Calculated properties

Within HSE06 hybrid DFT, ZrSSe (P3m1) is found to have a computed E_gap of 1.12 eV. When ZrSSe (P-3m1) is measured, the band gap is 1.46 eV (single crystal, n-type, approximate).
Pb2ZrTiO6 (P4mm) (-3% biaxial strain in the (100) plane, other dimensions held) was studied in rev-vdW-DF2, where its computed E_gap equals 2.32 eV.
Within HSE06@PBE, KZn2BO3Cl2 (R32, No. 155) (biaxially strained by +0.8% in the (0001) plane) is found to have a computed E_gap of 5.72 eV. Experimentally, unstrained KZn2BO3Cl2 (R32) has an optical gap of 6.39 eV (UV absorption).
Within DFT (PBEsol), ErNbO4 (I-4m2) (+1.5% biaxial strain in the (001) plane) is found to have a computed E_gap of 0.00 eV.